First-principles data

Q: What does r2SCAN give for silver oxide (Ag2O) [Fm-3m] (remark: without LO-TO splitting)?
A: The highest zone-center phonon is 108 cm⁻¹.
Measurements on Ag2O (Pn-3m) find a highest zone-centre phonon of 540 cm⁻¹ (powder, 300 K, far-infrared absorption).

Q: What does MACE-MPA-0 (machine-learned potential) give for ordered SnS0.2Se0.4Te0.4 [R3m] (keeping the Pb5SSe2Te2 lattice) (remark: without LO-TO splitting)?
A: The highest zone-center phonon is 188 cm⁻¹.

Task: estimate the PBEsol result for ordered Cd0.25Zn0.75Se0.5Te0.5 [R3m] (+0.75% [11-20] uniaxial strain) (remark: without LO-TO splitting).
Answer: highest zone-center phonon 222 cm⁻¹

Task: estimate the LDA result for potassium azide (KN3) [R-3m] (remark: without LO-TO splitting).
Answer: highest zone-center phonon 2177 cm⁻¹
Experimentally, KN3 (I4/mcm) has a highest zone-centre phonon of 2002 cm⁻¹ (infrared).

Q: What does vdW-DF2 give for TiPd2 [I4/mmm] (remark: without LO-TO splitting)?
A: The highest zone-center phonon is 189 cm⁻¹.

Q: What does HSE06 give for K2SnZn2Te4 [C2/m] (remark: without LO-TO splitting)?
A: The highest zone-center phonon is 196 cm⁻¹.

Q: What does HSE06 give for AuCuAl2O4 [P-6m2] (at a pressure of 4 GPa) (remark: without LO-TO splitting)?
A: The highest zone-center phonon is 859 cm⁻¹.

Task: estimate the PBEsol result for NbVN [P31m] (remark: without LO-TO splitting).
Answer: highest zone-center phonon 630 cm⁻¹